First-principles data

* cubic perovskite CsPbI₃: PBEsol lattice constant a 6.261 Å, density 4.876 g/cm³, mean distance to the nearest neighbour 3.390 Å, shortest distance from Pb to another atom 3.131 Å [expt.: a = 6.289 Å (cubic perovskite)]
* MnFe2Pd4Pt5 (Pmm2), +1% uniaxial strain along [010]: PBEsol lattice constant a 3.827 Å, lattice constant b 3.890 Å, lattice constant c 11.52 Å, density 15.18 g/cm³, mean distance to the nearest neighbour 2.700 Å, shortest distance from Pd to its first shell of neighbours 2.691 Å
* rock-salt SnAs (Fm-3m), at 1 GPa: PBEsol lattice constant a 5.690 Å, density 6.980 g/cm³, mean distance to the nearest neighbour 2.845 Å, shortest distance from Sn to its first shell of neighbours 2.845 Å, longest distance from Sn to its first shell of neighbours 2.845 Å, change in volume -1.315 % [expt.: SnAs (NaCl type (B1), Fm-3m) at ambient pressure: a = 5.69 Å]
* hexagonal FeGe, ISPIN = 1: PBE lattice constant a 5.004 Å, lattice constant c 3.927 Å, density 7.516 g/cm³, mean distance to the nearest neighbour 2.448 Å [expt.: FeGe (P6/mmm): a = 5.002, c = 4.055 Å]